DFT results

HSE06 predicts that Ba2ZrTiO6 in P4/mmm (1 + 1 superlattice) has a theoretical band gap of 3.2 eV. In experiments on Ba2ZrTiO6 (alloy, Pm-3m), the band gap is 3.3 eV (diffuse reflectance).
PBEsol gives intermetallic AuCuPd in P2/m (1 + 1 superlattice) a density of 14.04 g/cm³, a mean distance to the nearest neighbour of 2.593 Å, a lattice constant a of 4.565 Å, a lattice constant b of 2.895 Å, a lattice constant c of 6.617 Å and a β of the conventional cell of 97.07 °.
PBEsol predicts that HfZrCN in C2/m (1 + 1 superlattice) has a theoretical band gap of 0.0 eV.
PBE predicts that Al2VSbO8 in P3m1 (1 + 1 superlattice) has a hole mass (harmonic mean over directions) of 1.975 m_e.
PBEsol predicts that Pb4MnFeSe4Te2 in P3m1 (2 + 2 superlattice) has a net moment of 0.7 μB/atom.
r2SCAN gives NbWGeSi3 in Cm a lattice constant a of 8.686 Å, a lattice constant b of 3.270 Å, a lattice constant c of 6.555 Å, a density of 8.337 g/cm³, a mean distance to the nearest neighbour of 2.640 Å and a β of the conventional cell of 111.9 °.
PBE gives Sc4AlGaN6 in Pmmn (2 + 2 superlattice) an energy of formation of -1.4 eV/atom.
LDA gives a two-dimensional structure of cadmium bromide CdBr2 (two layers, parallel, Br over Br) an ionization energy of 7.2 eV.